According to DFT (LDA), Rb5AgC2O6F2 in Pm has a calculated band gap of 1.98 eV.
At the DD-r²SCANH level, CaMgAsCl in R-3m, rhombohedral (pressurized to 6 GPa) shows a calculated band gap of 3.33 eV.
At the DFT-HSE06 level, intermetallic Hf2ZrGa3Al6 in Fmmm, orthorhombic shows a density of states within about 0.4 eV of the Fermi level of 0.247 states/eV per atom.
According to DFT-r2SCAN, Ga5N2As2Sb in R3m, rhombohedral (remark: without LO-TO splitting) has a highest zone-center phonon frequency of 625 cm-1.
According to PET-OMAD-S (machine-learned potential), YGa3Al2N6 in P-4m2 has a volume of 12.0 Å³/atom.
At the r²SCAN+SOC level, rutile MoO2 in P42/mnm shows a net magnetic moment of 0.67 μB/atom.
According to DFT-PBEsol, Si7C in P-4m2, tetragonal (+1% equibiaxial strain in (001)) has a density of states within about 0.2 eV of the Fermi level of 0.056 states/eV per atom, an energy relative to the unstrained cell of 1.975 meV/atom and a mean in-plane stress, positive in tension of 1.850 GPa.
At the DFT-PBEsol level, intermetallic Sc2Co3PtAg2 in Fmmm, orthorhombic (remark: doubtful: the cell and its end members may not have kept one structure) shows an energy of mixing from ScPt2Ag and ScCo2Ag in the P4/mmm structure of 14.21 meV/atom.
At the r²SCAN+rVV10 level, zirconium cobalt silicide (Zr2CoSi2) in C2/m, monoclinic shows a volume of 15.8 Å³/atom.
According to rVV10, KVOBr3Cl in P1, triclinic has a lowest optical phonon at the zone centre (negative if imaginary) of 62.08 cm⁻¹.
According to DFT-HSE06, intermetallic Y2ZnIn in P4/mmm, tetragonal (uniaxial [001] strain of +2.4%) has a lowest optical phonon at the zone centre (negative if imaginary) of 100.7 cm⁻¹.
At the DFT-PBEsol level, indium aluminum phosphide (In7AlP8) in F-43m, cubic shows an elastic constant C44 of 44.63 GPa, a Poisson's ratio (Hill average) of 0.291, a Vickers hardness (empirical estimate) of 5.062 GPa, a longitudinal speed of sound in a polycrystal of 5.011 km/s, a transverse speed of sound in a polycrystal of 2.720 km/s and an elastic Debye temperature of 310.3 K.
At the DFT-r2SCAN level, PdAuZn in I4mm (+0.75% biaxial strain in the (001) plane) shows a lattice constant a of 2.967 Å, a lattice constant c of 10.35 Å, a density of 13.44 g/cm³, a mean distance to the nearest neighbour of 2.623 Å, a shortest distance from Pd to its first shell of neighbours of 2.583 Å and a longest distance from Pd to its first shell of neighbours of 2.967 Å.
According to r²SCAN0, AuAlS2 in R-3m (+2% biaxial strain in the (0001) plane) has a calculated band gap of 3.54 eV.
At the r²SCAN+rVV10 level, intermetallic Ni2Ag3 in R-3m, rhombohedral shows a density of states within about 0.2 eV of the Fermi level of 0.759 states/eV per atom and a spin polarisation near the Fermi level of -62.51 %.
At the DFT-HSE06 level, intermetallic TiNb2Pt in P42/mmc, tetragonal (remark: doubtful: it includes the strain energy of another functional's geometry) shows a formation energy of -0.61 eV/atom.
At the DFT-PBEsol level, rubidium cadmium yttrium bromide (RbCdYBr6) in P312, trigonal shows a calculated smallest direct gap of 3.318 eV.
According to DFT (LDA), intermetallic Ti3Cu in P4/mmm, tetragonal (remark: doubtful: it includes the strain energy of another functional's geometry) has a formation energy of -0.05 eV/atom.
According to DFT-r2SCAN, ZrTiAg in I4mm (+2% uniaxial strain along [100], other dimensions held) (remark: without LO-TO splitting) has a highest zone-center phonon frequency of 245 cm-1.
According to DFT (LDA), intermetallic ScAu2Ga4 in R-3m, rhombohedral (remark: doubtful: it includes the strain energy of another functional's geometry) has a formation energy of -0.42 eV/atom.
At the DFT-HSE06 level, CsNaMoCl6 in P312 (-2.4% biaxial strain in the (0001) plane) shows a largest spin moment on one atom of 1.709 μB.
As measured, unstrained TiTe2 (P-3m1) has a band gap of 0 eV (metallic, no gap). At the GW (G0W0 from PBEsol) level, 1T-TiTe2 in P-3m1, trigonal (uniaxial [1-100] strain of +1.5%) shows a calculated band gap of 0.00 eV.
According to DFT-r2SCAN, TaTi2Fe3Co3Si3 in Imm2, orthorhombic has a density of states within about 0.4 eV of the Fermi level of 0.398 states/eV per atom, a spin polarisation near the Fermi level of 82.90 %, a highest zone-centre vibration of the computed cell of 367.8 cm⁻¹, a largest spin moment on one atom of 0.934 μB and an energy of mixing from TiFeCoSi and TaFeCoSi in the F-43m structure of 3.914 meV/atom.
At the DFT-PBEsol level, Na2InGaSe4 in I-42m shows an elastic constant C13 of 25.25 GPa, an elastic constant C33 of 57.67 GPa, an elastic constant C44 of 0.59 GPa and a Poisson's ratio (Hill average) of 0.429.
According to DFT-HSE06, copper aluminum nickel oxide (Cu3Al2NiO6) in C2/m, monoclinic has a calculated band gap of 0.00 eV.
At the DFT-PBEsol level, intermetallic HfTiMn4 in F-43m, cubic shows a formation energy of -0.29 eV/atom.
According to DFT (LDA), cesium palladium iodide (CsPdI3) in C2/m, monoclinic has a lowest optical phonon at the zone centre (negative if imaginary) of 25.33 cm⁻¹.
According to DFT-HSE06, intermetallic VPtGa2 in P4/mmm, tetragonal has a volume of 14.3 Å³/atom.
At the DFT-HSE06 level, intermetallic MgRuZn in Imma, orthorhombic shows a calculated band gap of 0.00 eV.
At the SevenNet-l3i5 (machine-learned potential) level, scandium hafnium nitride (Sc2HfN3) in I4/mmm, tetragonal shows a formation energy of -1.96 eV/atom.
According to DFT-PBEsol, magnesium cadmium sulfide (Mg2Cd3S5) in R-3m, rhombohedral has a volume of 18.8 Å³/atom.
According to rSCAN, AlBP2 in P3m1 has a calculated band gap of 0.75 eV.